DFT results

Formula, Symmetry, Case, Functional, Mean atomic volume [Å3/atom], experimental value
K₂SiAs₂, "Ibam, #72", -, r2SCAN meta-GGA, 30, -
N-Nb2O5, C2/m, +3% biaxial strain in the (100) plane, PET-OMAD-S (machine-learned potential), 15, unstrained Nb2O5 (C2/c): volume 11.91 Å³/atom (diffraction)
AuS₂Cl, "C222₁, #20", uniaxial strain ε = -1% along [100], PET-OMAD-S+D3(BJ) (machine-learned potential), 22, -
CI₃F₃Si, "C2/m, #12", under 3 GPa pressure, r2SCAN+D3(BJ), 23, -
Ta3ReS8, P-6m2, -, rev-vdW-DF2, 19, -
AlB2N3, C2/m, at 0.5 GPa, rev-vdW-DF2, 10, -
SnPtS₄, "Imma, #74", -, r2SCAN meta-GGA, 22, -
Co₃Pt, "P6̄m2, #187", -, DFT (PBEsol), 12, -